Crystal; Symmetry; System; Theory; Remark; ω_max(Γ) [1/cm]; experiment
α-PbO2-type GeO2; Pbcn; applied [001]–[010] shear of +1.8%; PET-OMAD-S (machine-learned potential); without LO-TO splitting; 779; unstrained GeO2 (rutile-type, P42/mnm): highest zone-centre phonon 873 cm⁻¹ (300 K, micro-Raman spectroscopy)
WAlS4; Cmmm; -; optB88-vdW; without LO-TO splitting; 431; -
Sc3ZnC; P6_3/m; -; PBEsol; without LO-TO splitting; 679; -
IrCd2; Fm-3m; in the unit cell of IrIn2; LDA; without LO-TO splitting; 149; -
NiPtBi2; P-3m1; -; SevenNet-0 (machine-learned potential); without LO-TO splitting; 162; -
Ag2CdSiSSe3; Cm; -; PBEsol; without LO-TO splitting; 462; -
CaTiPt2Ge; I-4m2; -; PET-OMat-S (machine-learned potential); without LO-TO splitting; 252; -
Au2B; P63/mmc; -; AM05; without LO-TO splitting; 424; -
Ag2SiSe2Te; Cmc2_1; -; r2SCAN; without LO-TO splitting; 435; -
Nb2CrMn; Fm-3m; -; HISS; without LO-TO splitting; 293; -
L12 CrNi3; -; +2% axial strain along [001] at fixed cross-section; HSE06; "doubtful; without LO-TO splitting"; 290; -
Zr2CuAs4; P-4m2; biaxially strained by -0.75% in the (001) plane; r2SCAN; without LO-TO splitting; 230; -
Mn2B; I4/mcm; biaxially strained by +2% in the (100) plane; PBEsol; without LO-TO splitting; 624; -
CoPdCu2N; P4/mmm; -4.5% biaxial strain in the (001) plane; PET-OMat-S (machine-learned potential); without LO-TO splitting; 690; -
AgAlC4N4; P-43m; -; PBEsol; without LO-TO splitting; 2228; -
CsRbV2N4; F-43m; +2% uniaxial strain along [110], other dimensions held; PET-OMAD-S (machine-learned potential); without LO-TO splitting; 1026; -
2H-WS2; -; +2.25% strain applied along the [11-20] axis; r2SCAN+D3(BJ); without LO-TO splitting; 439; unstrained WS2 (P63/mmc): highest zone-centre phonon 438.3 cm⁻¹ (powder, 300 K, infrared reflectance)
Ge2SiC; P3m1; -; PET-MAD-S 1.6 (machine-learned potential); without LO-TO splitting; 764; -
AlGa3TiO8; Cm; 15 GPa; r2SCAN; without LO-TO splitting; 883; -
Ca8SnGeP2; I4/mmm; 2 GPa; PBEsol; without LO-TO splitting; 236; -
Al2PSb; Pmc2_1; +1.2% strain applied along the [001] axis; r2SCAN+D3(BJ)-ATM; without LO-TO splitting; 420; -
Ca4PCl5; C2/m; -; r2SCAN; without LO-TO splitting; 298; -
CdB2O4; Cccm; -; B3LYP; without LO-TO splitting; 1233; -
2H-WTe2; -; +1.6% strain applied along the [0001] axis; LDA; without LO-TO splitting; 248; -
Y6Al2C; Fm-3m; -; PET-OMAD-S (machine-learned potential); without LO-TO splitting; 463; -
As3BN4; P-43m; in the unit cell of In3BN4; r2SCAN; without LO-TO splitting; 706; -
Cd3HgS2Te2; P3m1; +2% strain applied along the [0001] axis; PBEsol; without LO-TO splitting; 269; -
Zr3Te5Se; R3; -; r2SCAN+D3(BJ); without LO-TO splitting; 225; -
MgSe2; R-3m; -; PBEsol; without LO-TO splitting; 276; -
CdPd5As; P4/mmm; -; PBEsol; without LO-TO splitting; 241; -
BAl4As4Sb; I-4m2; applied [100]–[001] shear of +4.5%; PET-OMAD-S+D3(BJ) (machine-learned potential); without LO-TO splitting; 561; -
Cu3Au-type PtNi3; -; biaxially strained by +1% in the (110) plane; PBEsol; without LO-TO splitting; 263; -